DFT results

With rVV10, we obtain for TiMoS4 (space group R3m) (on the lattice of ZrMoS4) a density of states N(E) averaged over approximately EF ± 0.2 eV of 0.472 states/eV per atom.
Calculations on Ga3BAs4 (space group R3m) with AM05 (remark: doubtful: the gap is so narrow that the bands may be crossed or inverted) yield a calculated direct band gap of 0.085 eV.
With PBEsol+DMFT, we obtain for MgV2S6 (space group C2/m) a largest lasting magnetic moment of any d shell in the paramagnetic regime of 0.000 μ_B and a maximum equal-time d-shell moment of 1.718 μ_B.
With r2SCAN+SOC, we obtain for intermetallic ScYIr4 (space group F-43m) a density of states N(E) averaged over approximately EF ± 0.2 eV of 0.705 states/eV per atom.
With PET-OMAD-S (machine-learned potential), we obtain for intermetallic Nb2MoIr (space group Fm-3m) a volume per atom of 16.0 Å^3/atom.
Calculations on CdGa2SnO6 (space group P-3m1) with r2SCAN+D3(BJ) (remark: doubtful) yield a unit-cell edge length c of 13.52 Å.
Calculations on Ba3BrCl5 (space group Amm2) with optB88-vdW yield a volume per atom of 30.9 Å^3/atom.
With AM05, we obtain for Mn3Ge (space group P63/mmc) a formation energy of -0.10 eV per atom.
With DFT-r2SCAN, we obtain for sodium gold titanium telluride (NaAu3TiTe4) (space group P-43m) a formation energy of -0.48 eV per atom.
Calculations on zirconium selenide (ZrSe5) (space group Cmcm) (-1.6% uniaxial strain along [001]) with rVV10 (remark: without LO-TO splitting) yield a highest optical phonon frequency at Γ of 282 cm-1.
With optPBE-vdW, we obtain for cubic antiperovskite SnCa3O (+1.5% biaxial strain in the (110) plane) (remark: without LO-TO splitting) a highest optical phonon frequency at Γ of 286 cm-1.
Calculations on lanthanum rhodium telluride (LaRhTe) (space group F-43m) with DFT-PBEsol yield a calculated direct band gap of 0.952 eV.
Calculations on CdHOBr (space group P63mc) with DFT-HSE06 yield a calculated VBM–CBM gap of 2.88 eV.
Calculations on ZnSnAs2 (space group P-4m2) with DFT-PBEsol (remark: without LO-TO splitting) yield a highest optical phonon frequency at Γ of 237 cm-1.
With HSE06+D3(BJ), we obtain for ZrHf2SeTe5 (space group P3m1) (at 2 GPa) a density of states N(E) averaged over approximately EF ± 0.2 eV of 0.196 states/eV per atom.
Calculations on lanthanum gallium telluride (La2GaTe) (space group Cmcm) with PET-MAD-S 1.6 (machine-learned potential) (remark: without LO-TO splitting) yield a highest optical phonon frequency at Γ of 139 cm-1.
With DFT-PBEsol, we obtain for intermetallic Ti3Ag (space group Pm-3n) a calculated VBM–CBM gap of 0.00 eV.
With DFT-r2SCAN, we obtain for MgK2GeCl6 (space group R-3) a formation energy of -1.80 eV per atom.
Calculations on intermetallic EuMn2Bi2 (space group P-3m1) with PET-OMat-S (machine-learned potential) (remark: not the ground state) yield a stiffness matrix element C44 of 3.42 GPa, an isotropic Poisson ratio (VRH) of 0.370, a polycrystalline longitudinal elastic wave velocity vl of 2.186 km s⁻¹, an isotropic aggregate VS of 0.993 km s⁻¹ and an elastic Debye temperature θD of 109.0 K.
With PET-MAD-S 1.6 (machine-learned potential), we obtain for tantalum iridium silicide (TaIrSi) (space group F-43m) (-2.25% biaxial strain in the (001) plane) a volume per atom of 17.1 Å^3/atom. When unstrained TaIrSi (Pnma) is measured, the volume is 14.64 Å³/atom (diffraction).
Calculations on lithium rhodium selenide (LiRhSe2) (space group P-3m1) with DFT-HSE06 (remark: doubtful: it includes the strain energy of another functional's geometry) yield a formation energy of -0.96 eV per atom.
With WC, we obtain for Ge2SSe (space group I41/amd) a lowest zone-center optical phonon frequency (negative if imaginary) of -95.73 cm-1.
With DFT-r2SCAN, we obtain for intermetallic AgNi3Al4 (space group Cmmm) a formation energy of -0.49 eV per atom.
Calculations on ordered PbSe0.5Te0.5 (space group R-3m) (+3% biaxial strain in the (0001) plane, other dimensions held) with HISS+SOC yield a calculated direct band gap of 0.367 eV, a strain energy of 18.00 meV atom⁻¹ and a mean in-plane normal stress in the tension-positive convention of 2.869 GPa. In the lab, unstrained PbSe0.5Te0.5 (alloy, Fm-3m) shows a band gap of 0.3 eV (300 K, optical gap).
Calculations on intermetallic CaLuZn (space group I4mm) with WC yield a calculated VBM–CBM gap of 0.00 eV.
Calculations on intermetallic AuInSn (space group P63mc) with SCAN+rVV10 yield a formation energy of -0.20 eV per atom.
With PBEsol+DMFT, we obtain for 2H-VTe2 a largest lasting magnetic moment of any d shell in the paramagnetic regime of 0.796 μ_B, a maximum equal-time d-shell moment of 2.012 μ_B and a m*/m_band of 1.818.
Calculations on MgSiAsP (space group I212121) with DFT-PBEsol yield a calculated direct band gap of 1.090 eV.
With PBEsol+U+SOC, we obtain for intermetallic GdIr2Ga2 (space group I4/mmm) a magnetic moment per atom of 1.43 μB per atom.
Calculations on intermetallic VPt2Al (space group Fm-3m) with OFR2 yield a formation energy of -0.63 eV per atom.
Calculations on SnGeO4 (space group Pnc2) with DFT-r2SCAN yield a volume per atom of 10.5 Å^3/atom.
Calculations on RbNaCd2P2 (space group P4mm) with PET-MAD-S 1.6 (machine-learned potential) yield a stiffness matrix element C44 of 12.80 GPa, an isotropic Poisson ratio (VRH) of 0.260, a polycrystalline longitudinal elastic wave velocity vl of 3.288 km s⁻¹, an isotropic aggregate VS of 1.871 km s⁻¹ and an elastic Debye temperature θD of 209.1 K.